Calculated properties

According to GFN1-xTB (tight binding), a neutral vacancy on the S sublattice (VS) (site 1 of 5) in monoclinic Mo₃ReS₅Se₃ in Cm (supercell size: 24 atoms) (remark: doubtful: it relaxed to a cell whose proportions differ from the given one's by over 8%) has an electronic density of states near the Fermi level (within about 0.4 eV) of 0.408 states/eV per atom.
Experiment gives CsPbI3 (Pnma) a formation enthalpy of -538.9 kJ/mol (solution calorimetry in DMSO). At the PBEsol level, gamma-cesium lead triiodide in Pnma shows a formation enthalpy of -1.22 eV per atom.
According to WC, the monoclinic Sr₂Pd₂Bi₃ (100) surface in C2/m (15.9 Å thick film) (remark: doubtful: it includes the strain energy of another functional's geometry) has a surface energy σ of 0.56 J/m^2.
According to LDA, a neutral vacancy on the Al sublattice (VAl) (5-fold site) in tetragonal CaAgAl₆ in P4/mmm (supercell size: 32 atoms) has an electronic density of states near the Fermi level (within about 0.4 eV) of 0.292 states/eV per atom.
According to SevenNet-0 (machine-learned potential), the (010) surface of CdHgSe2 in Cm (8.7 Å film) has a surface energy σ of 0.17 J/m^2.
According to SCAN+rVV10, Ga substituting for Ni in L12 PtNi3 in Pm-3m (1 in 24) (remark: doubtful: it includes the strain energy of another functional's geometry) has a ΔE_sub of -1.09 eV.
At the PBEsol level, monoclinic BaPt₂Sb₂ in C2/m shows a mean atomic volume of 23.7 Å³ per atom.
At the PBEsol+D3 level, BaSrO2 in P4/mmm shows a C44 of 42.70 GPa, a Poisson's ratio νH in the Hill approximation of 0.260, a polycrystalline longitudinal sound velocity of 5.180 km s⁻¹, an isotropic aggregate VS of 2.952 km s⁻¹ and a Debye temperature ΘD from the average sound velocity of 367.8 K.
According to PBEsol+DMFT, trigonal CoPt₂Ni₉ in P3̄m1 has a largest local d moment surviving at long times in the paramagnet of 1.707 Bohr magnetons and a largest instantaneous d-shell magnetic moment of 1.920 Bohr magnetons.
At the HSE06 level, a (100) film of Y2Mo2Ge2C (about 9 Å thick (on the ordered crystal's own axes), with Cr for the outermost Mo) shows a calculated Eg of 0.00 eV.
According to HSE06, monoclinic ordered W₀.₇₅Mo₀.₂₅O₂ in Cm has an electronic density of states near the Fermi level (within about 0.4 eV) of 0.115 states/eV per atom.
At the HSE06 level, Nb4SiC2 in Cmcm shows an electronic density of states near the Fermi level (within about 0.4 eV) of 0.322 states/eV per atom.
Experiment gives YZn3 (Pnma) a volume of 18.62 Å³/atom (diffraction). According to PBEsol, orthorhombic YZn₃ in Pnma has a mean atomic volume of 17.5 Å³ per atom.
According to HLE17, Ca2Ir3Si in R-3m has an electronic density of states near the Fermi level (within about 0.4 eV) of 0.471 states/eV per atom.
According to r2SCAN+rVV10+SOC, rhombohedral Y₈C₃NS₄ in R3̄m has an electronic density of states near the Fermi level (within about 0.4 eV) of 0.143 states/eV per atom.
According to MACE-MPA-0 (machine-learned potential), As substituting for S (AsS) (site 2 of 4) in triclinic ordered In₀.₃₇₅Ga₀.₆₂₅Se₀.₅S₀.₅ in P1 (1 out of 8) (remark: doubtful: it includes the strain energy of another functional's geometry) has a ΔE_sub of 1.38 eV.
According to r2SCAN, Sn substituting for P (site 1 of 3) in Ga4Al2P3As3 in Pm (1 in 6) has a ΔE_sub of 2.56 eV.
According to r2SCAN, Zn2Ge2P3As in C2 has an arithmetic mean of the Voigt and Reuss shear moduli of 52.82 GPa, a Young's modulus (Voigt–Reuss–Hill average) of 130.5 GPa, a maximum zone-centre phonon frequency ω_max of the modelled cell of 386.7 cm^-1, a Poisson's ratio νH in the Hill approximation of 0.235, a polycrystalline longitudinal sound velocity of 5.823 km s⁻¹ and an isotropic aggregate VS of 3.427 km s⁻¹.
At the PBEsol level, a neutral Mo-on-Hf antisite in HfTiMoSi6 in P2 (36-atom cell, from the pure elements) shows an E_form of 0.00 eV.
At the HISS+SOC level, the trigonal HgZn₂S₂Se (112̄0) surface in P3m1 (6.0 Å thick film) (remark: doubtful: it includes the strain energy of another functional's geometry) shows a surface energy σ of 0.39 J/m^2.
According to r2SCAN, the (110) surface of Sc5GeS4 in I4/m (11.7 Å film) has an average nearest-neighbor distance of 2.536 Å, a vertical distance between the film's topmost and bottommost nuclei of 10.84 Å and a separation of the closest pair of atoms of 2.419 Å.
At the r2SCAN+D3(BJ) level, the (11-20) surface of CuAl4 in R-3m (11.2 Å film) shows a surface energy σ of 1.40 J/m^2.
At the HSE06 level, Cl substituting for I (ClI) (next to 2 Mg and 1 Sr) in a sheet of SrMg₂I₆ (1 out of 18) shows an ionization potential of 7.18 eV.
According to HSE06, Co substituting for Cu (12-fold site) in Hf3Cu4Si2 in P-62m (1 in 12) has a ΔE_sub of 0.54 eV.
At the BEEF-vdW level, the monoclinic Y₆AuAg₅ (001) surface in P2/m (15.2 Å thick film) shows a calculated Eg of 0.00 eV.
According to r2SCAN+D3(BJ), a 2D form of rhombohedral HfTeHI in R3m (1 ML) (remark: doubtful) has a CBM depth below vacuum of 2.38 eV.
At the r2SCAN level, the orthorhombic La₅AuSn₂ (100) surface in Pbam (12.1 Å thick film) shows a vacuum work function of 2.38 eV.
At the HSE06+D3(BJ) level, a neutral S antisite on the Te site (STe) (site 2 of 3) in trigonal ordered NbWS₂.₅Te₁.₅ in P3m1 (36-atom supercell, referenced to the pure elements) (remark: doubtful: it includes the strain energy of another functional's geometry) shows an E_form of -1.25 eV.
According to r2SCAN+SOC, Ta6WC7 in C2/m (remark: doubtful: it includes the strain energy of another functional's geometry) has a formation enthalpy of -0.59 eV per atom.
According to MACE-MPA-0 (machine-learned potential), monoclinic As₉SeS₅ in Cm (remark: doubtful: it includes the strain energy of another functional's geometry) has a formation enthalpy of -0.01 eV per atom.
According to r2SCAN, a thin film exposing the (101̄0) face of Cs₂CaCdI₆ (approximately 7 Å thick) has a calculated Eg of 3.03 eV.
According to PBEsol, S substituting for N (SN) (next to 4 Al) in monoclinic Ga₄Al₃N₃P₄ in Cm (1 out of 9) has a calculated HOMO-LUMO gap of 0.000 eV.